- CdCa$_{3}$O$_{4}$ (Pmmm, #47), biaxially strained by -0.5% in the (001) plane: hybrid DFT (HSE06) calculated band gap 3.70 eV
- Y$_{2}$LuLaO$_{6}$ (Pm, #6): WC calculated band gap 3.87 eV
- Sc2SnN3 (Immm): hybrid DFT (HSE06) calculated band gap 0.00 eV
- GaNi$_{4}$Sc (Cmmm, #65): PBEsol+DMFT calculated band gap 0.00 eV
- ordered ZnS$_{0.5}$Se$_{0.25}$Te$_{0.25}$ (Cm, #8), at the lattice parameters of Sn$_{4}$S$_{2}$SeTe: DFT (r2SCAN) calculated band gap 1.64 eV
- SrO$_{3}$ (Aea2, #41): hybrid DFT (HSE06) calculated band gap 4.52 eV
- delafossite silver aluminate (R$\bar{3}$m, #166), biaxially strained by +1.6% in the (0001) plane: hybrid DFT (HSE06) calculated band gap 2.85 eV [measured: unstrained AgAlO2 (3-layer polytype, R-3m): band gap = 3.2 eV (powder, diffuse reflectance)]
- Cr$_{5}$Ti (C2/m, #12), at the lattice parameters of TiV$_{5}$: hybrid DFT (HSE06) calculated band gap 0.00 eV
- CdRuBaH$_{6}$ (Cm, #8): hybrid DFT (HSE06) calculated band gap 1.80 eV
- MoSiGe (P3212), at 9 GPa: HISS calculated band gap 0.62 eV
- AuBiF$_{6}$ (Fm$\bar{3}$m, #225): hybrid DFT (HSE06) (remark: doubtful: a missing or small moment may come from starting with too little spin, or none) calculated band gap 0.00 eV
- RhMoWTa (P4mm, #99): hybrid DFT (HSE06) calculated band gap 0.00 eV